Q: What does r2SCAN+D4 give for monoclinic Br3Nb2Te (C2/m)?
A: The largest atomic moment is 0.79 μB, the magnetisation is 0.00 T and the lead of parallel spins over the best other order is -50 meV per magnetic atom.

Q: What does r2SCAN give for NaAg3O4 (Pm-3n)?
A: The formation energy is -0.51 eV per atom.

Task: estimate the r2SCAN result for triclinic InO6W3 (P-1).
Answer: volume 14.8 Å³ per atom

Task: estimate the r2SCAN result for an orthorhombic K2PPt8(031) slab (Amm2).
Answer: surface energy 1.18 J/m²

Q: What does r2SCAN give for CuAl2-type AgIn2?
A: The magnetic moment is 0.00 μB per atom.

Q: What does BEEF-vdW give for tetragonal Al2Zr3 (P4_2/mnm) (compare: mixture)?
A: The formation energy in BEEF-vdW is -0.409 eV per atom, the spread of the formation energy over BEEF-vdW's ensemble is 0.024 eV per atom, the spread of the energy above the mixture of its competing phases is 32 meV per atom and the share of the ensemble in which it lies below the mixture of its competing phases is 14 %.
Experiment gives it a formation enthalpy of -245 kJ/mol (tetragonal Al2Zr3 type (tP20), 298 K, solution calorimetry in liquid Al).

Q: What does r2SCAN give for a rhombohedral Pt3Te8(11-20) slab (R-3)?
A: The work function is 4.67 eV.

Task: estimate the r2SCAN result for monoclinic O5SrTlV (C2/c).
Answer: bulk modulus 83 GPa

Q: What does r2SCAN+rVV10 give for hexagonal Se5TeW3 (P-62m)?
A: The shear modulus is 36 GPa and the Young's modulus is 86 GPa.

Task: estimate the r2SCAN, against HSE06's band edges result for Ag_{Zn} in hexagonal SZn.
Answer: Ag's acceptor level above the valence-band top 0.94 eV and defect's deepest level, from the nearer band edge 0.94 eV

Q: What does r2SCAN give for monoclinic MgSc2Se4 (P2_1/c)?
A: The magnetic moment is 0.00 μB per atom.

Task: estimate the r2SCAN result for an orthorhombic NiSn3Y(101) slab (Cmmm) (NSP calculation).
Answer: work function 3.93 eV

Q: What does HSE06 give for cubic GaNNi3 (Pm-3m)?
A: The magnetic moment is 0.00 μB per atom.

Q: What does optB86b-vdW give for BaSr2As2S6 (Cc)?
A: The volume is 25.6 Å³ per atom.

Q: What does r2SCAN give for orthorhombic Sn4Y5 (Pnma)?
A: The calculated band gap is 0.00 eV.

Q: What does r2SCAN give for monoclinic Al8Sb2Te9 (P2_1)?
A: The volume is 31.9 Å³ per atom.

Task: estimate the r2SCAN result for monoclinic In2Rh2Sb (P2_1/m).
Answer: bulk modulus 126 GPa

Task: estimate the r2SCAN result for monoclinic BaC5Sc2Zr3 (C2/m).
Answer: volume 18.7 Å³ per atom

Q: What does HSE06 give for GaHfO3 (P-31m)?
A: The calculated least direct gap is 4.41 eV and the calculated band gap with spin-orbit coupling is 3.81 eV.

Q: What does r2SCAN+rVV10 give for tetragonal K3TaTe6Zn2 (I4/mcm) (remark: with most of the surface rearranged)?
A: The mean surface energy of the equilibrium shape is 0.26 J/m², the share of the equilibrium shape on its main form of face is 69 %, the flatness of the equilibrium shape is 1, the elongation of the equilibrium shape is 1.11, the sphericity of the equilibrium shape is 0.91 and the formation energy of a 5 nm particle is -0.661 eV per atom.

Q: What does r2SCAN give for orthorhombic AlN3Y2 (Pnma)?
A: The formation energy is -1.65 eV per atom.

Q: What does r2SCAN give for trigonal B4C17Ti14W4 (P-3m1)?
A: The density is 7.11 g/cm³, the energy above competing phases is 81 meV/atom, the cohesive energy is 7.21 eV/atom and the states at Fermi level is 0.33 per eV per atom.

Task: estimate the r2SCAN result for orthorhombic Al2CaO4 (Pnma).
Answer: density 3.26 g/cm³, energy above competing phases 62 meV/atom and cohesive energy 6.21 eV/atom
Experimentally, Al2CaO4 (P21/c) has a density of 2.98 g/cm³ (printed as relative density).

Q: What does r2SCAN give for a tetragonal BaInPdRhSn(103) slab (P4/nmm)?
A: The surface energy is 0.84 J/m².

Q: What does r2SCAN+rVV10 give for orthorhombic N4Sc3Ta (Cmmm)?
A: The formation energy is -2.08 eV per atom.

Q: What does r2SCAN give for cubic AsRh2 (Fm-3m)?
A: The phonon-limited resistivity at 300 K along the best direction in r2SCAN is 4.52 μΩ cm, the ratio of the highest to the lowest resistivity by direction in r2SCAN is 1.00, the phonon-limited resistivity at 77 K by Ziman's formula in r2SCAN is 0.68 μΩ cm, the rise of the phonon-limited resistivity with temperature at 300 K in r2SCAN is 0.364 % per K, the Drude lifetime of the electrons at 300 K in r2SCAN is 27.2 fs and the plasma energy in r2SCAN is 6.31 eV.

Q: What does r2SCAN+rVV10 give for chalcopyrite In0.5Ga0.5Sb?
A: The volume is 31.4 Å³ per atom.

Task: estimate the r2SCAN+D4 result for monoclinic Se3Ta (P2_1/m).
Answer: bulk modulus 41 GPa

Task: estimate the r2SCAN+rVV10 result for tetragonal ordered GeSe0.5S1.5 (P4_2/nmc).
Answer: calculated band gap 1.50 eV

Q: What does r2SCAN give for an orthorhombic BCoRe(210) slab (Pnma) (NSP calculation)?
A: The work function is 5.23 eV.

Task: estimate the r2SCAN result for a monoclinic AcRhSi3(112) slab (C2/m).
Answer: work function 3.58 eV

Q: What does r2SCAN give for Na2Zr6O6N3 (P-31m)?
A: The volume is 13.0 Å³ per atom.